GaAlAs₂ in #8 / HSE06@PBE / calculated smallest direct gap 1.887 eV
Ga₃AlAs₄ in #8 / PBE / calculated smallest direct gap 0.437 eV [lab value: Ga0.75Al0.25As (alloy, F-43m): band gap 1.81 eV (film, 300 K, direct, reflectivity)]
HfTiNi₂Sn₂ in #31, (110) surface, film thickness 11.5 Å / PBE (remark: doubtful: the gap is so narrow that the bands may be crossed or inverted) / calculated smallest direct gap 0.082 eV
Sb₂OTe₂ in #12, 2D sheet, 1 monolayer / HSE06 / calculated smallest direct gap 1.498 eV
lead bromide in #166, 2D sheet, 5-layer / HSE06 / calculated smallest direct gap 3.415 eV [lab value: bulk PbBr2 (Pnma): band gap 4.1 eV (8 K, two-photon excitation spectroscopy)]
GaAlPSb in #160, (11-20) surface, film thickness 8.3 Å / HSE06@PBE / calculated smallest direct gap 1.710 eV
InGaAsBi in #160, (11-20) surface, film thickness 11.0 Å / PBEsol / calculated smallest direct gap 0.322 eV
HgZnSSe in #156, (11-20) surface, film thickness 4.1 Å / optB88-vdW / calculated smallest direct gap 2.043 eV